K3W2Cl9 (P63/m): calculated and measured properties

Volume: calculated: r²SCAN+U+rVV10 25.08 Å³/atom; DFT (r2SCAN) 26.16 Å³/atom; HSEsol 25.67 Å³/atom | lab: 25.86 Å³/atom (diffraction)
Formation energy: calculated: HSEsol -1.439 eV/atom; DFT (r2SCAN) -1.559 eV/atom; r²SCAN+U+rVV10 -1.604 eV/atom | lab: -2355 kJ/mol, or -1.743 eV/atom (formation enthalpy, 298 K, combustion and solution calorimetry)